Simulation summary

- triclinic FeZnBi2Te5 (P-1): r2SCAN+rVV10 volume per atom 32.6 Å³ per atom
- Pb3CdZn2O6(OH)6 (P21/c), pH: 7: a Pourbaix diagram (r2SCAN+rVV10, with tabulated energies of ions and oxides) energy above the Pourbaix hull at pH = 7 and E = 0 V 0.33 eV atom⁻¹, fraction of atoms, not counting oxygen and hydrogen, that pass into solution or the gas phase at pH 7 and a potential of 0 V 50 %, volume ratio of oxygen-containing solid products to the parent phase at pH 7 and 0 V 0.0
- orthorhombic Ga3AuO6 (Pmc2_1): r²SCAN magnetic moment per atom 0.00 μB/atom
- corundum-type indium sesquioxide (0001) surface (R-3c): r²SCAN E_surf 1.36 J/m²
- monoclinic NaMnO2 (sodium manganese dioxide) (P2_1/c): r2SCAN+U current spin polarization P (maximized over direction) 0.00 %, max. AM spin splitting 0.00 eV, mean altermagnetic band splitting 0.000 eV, stabilization energy of the best altermagnetic state over the best non-altermagnetic state -0.2 meV per magnetic atom
- monoclinic Lu2TeO6 (lutetium tellurate) (C2/c), no spin: r²SCAN ΔH_f -2.65 eV atom⁻¹
- NaAlPo2 (I-42d): HSE theoretical band-gap energy 1.69 eV
- orthorhombic Be2NaBC2 (Pnma): diffusion Monte Carlo on cohesion (with LDA's fixed nodes) DMC cohesive energy 4.91 eV atom⁻¹
- orthorhombic Al2B5 (Cmmm): r²SCAN ΔH_f -0.03 eV atom⁻¹
- monoclinic Co2WNb (P2_1/m): r²SCAN ΔH_f 0.04 eV atom⁻¹
- cubic germanium monoselenide: r2SCAN+rVV10 volume per atom 21.9 Å³ per atom; vs observed: GeSe (Pnma): volume = 22.91 Å³/atom (diffraction)
- orthorhombic GaV3C (Cmcm): r²SCAN modulus of elasticity in shear 93 GPa, elastic modulus 241 GPa
- tetragonal Sn2Mn4NbTa (112) surface (P4/mmm): r²SCAN E_surf 1.42 J/m²
- monoclinic Ti3ScN5 (C2/m): r²SCAN magnetic moment per atom 0.00 μB/atom
- monoclinic NiCu2F8 (P2/c): r2SCAN+U crystallographic density D_x 4.75 g/cm³, energy relative to competing phases 24 meV atom⁻¹
- P3O7 (Pnma): HSE theoretical band-gap energy 6.39 eV
- hexagonal TcBaO3: HSE theoretical lowest direct bandgap 2.99 eV
- monoclinic TaRuO5 (P2_1/c): r²SCAN theoretical band-gap energy 0.33 eV
- tetragonal Nb5As4 (210) surface (I4/m): GGA-PBEsol E_surf 1.35 J/m²
- orthorhombic NiDyGe3 (Cmmm): r²SCAN crystallographic density D_x 8.21 g/cm³, energy relative to competing phases -13 meV atom⁻¹, DOS at the Fermi level 0.25 per eV per atom
- orthorhombic TiAl2BeO6 (Pnma): r2SCAN+U ΔH_f -3.32 eV atom⁻¹
- orthorhombic Hf2CoO5 (Cmcm): r2SCAN+U largest atomic magnetic moment 2.57 μB, magnetisation μ_0M 0.00 T, ferromagnetic stabilization energy relative to the lowest competing magnetic order -8 meV per magnetic atom
- rhombohedral WSc2B6 (R-3m): r²SCAN volume per atom 9.3 Å³ per atom
- Sc(H2PO4)3 (R3c): r2SCAN+rVV10 magnetic moment per atom 0.00 μB/atom